First-principles data

At the PBEsol level, cubic Fe$_{3}$AlH (space group Pm-3m, No. 221) shows a DOS within ~0.2 eV of E$_{F}$ of 0.717 states/eV per atom, a spin polarization ratio near the Fermi energy of -83.57 %, a VRH shear modulus G of 70.39 GPa, a VRH Young's modulus of 189.1 GPa, a single-crystal elastic constant C11 of 253.7 GPa and a single-crystal elastic constant C12 of 174.7 GPa. At the LDA+U level, hexagonal GdNi$_{5}$ (space group P6/mmm, No. 191) shows a DOS within ~0.2 eV of E$_{F}$ of 1.131 states/eV per atom, a spin polarization ratio near the Fermi energy of 15.87 % and a highest spin moment of any atom of 6.936 μB. At the GFN1-xTB (tight binding) level, trigonal W$_{3}$ZrS$_{3}$Se$_{5}$ (space group P3m1, No. 156) shows a volume per atom of 19.2 Å^3/atom. According to LDA, CdZnSe2 (space group I-42d) has a volume per atom of 24.2 Å^3/atom. According to PBE+D3(BJ), trigonal InGa$_{3}$Se$_{3}$S (space group P3m1, No. 156) (at p = 4 GPa) has a volume strain ε$_{V}$ of -9.159 %. According to PBEsol, YSc2GaN4 (space group I4/mmm) has a volume per atom of 11.7 Å^3/atom. According to PBE, rhombohedral ordered Ga$_{0.5}$Al$_{1.5}$O$_{3}$ (space group R-3, No. 148) (+2% uniaxial deformation along [11-20], cell otherwise fixed) has a strain energy E$_{s}$ of 4.349 meV/atom and a stress along the uniaxial loading direction (positive for tension) of 8.004 GPa. At the MACE-MPA-0 (machine-learned potential) level, orthorhombic Mn$_{2}$Fe$_{3}$Pt$_{4}$Ni$_{3}$ (space group Amm2, No. 38) (-1.5% uniaxial strain parallel to [001]) shows a strain energy E$_{s}$ of 2.462 meV/atom and a stress along the uniaxial loading direction (positive for tension) of -4.077 GPa. At the PBE level, hexagonal Rb$_{3}$Bi shows a volume per atom of 49.1 Å^3/atom. At the r2SCAN level, orthorhombic HgGa$_{2}$S$_{4}$ (space group Aem2, No. 39) shows a volume per atom of 22.8 Å^3/atom. As measured, HgGa2S4 (I-4) has a volume of 22.21 Å³/atom (diffraction). According to TPSS, Heusler FeCo$_{2}$In (space group Fm-3m, No. 225) (+2% uniaxial strain parallel to [111]) has a mean Fermi velocity ⟨v$_{F}$⟩ of 5.717 10⁵ m/s and a highest spin moment of any atom of 2.804 μB. According to PET-MAD-S 1.6 (machine-learned potential), hexagonal LiI ((0001) biaxial strain, ε = -2.25%) has a strain energy E$_{s}$ of 1.852 meV/atom and an average in-plane stress (tensile positive) of -0.459 GPa.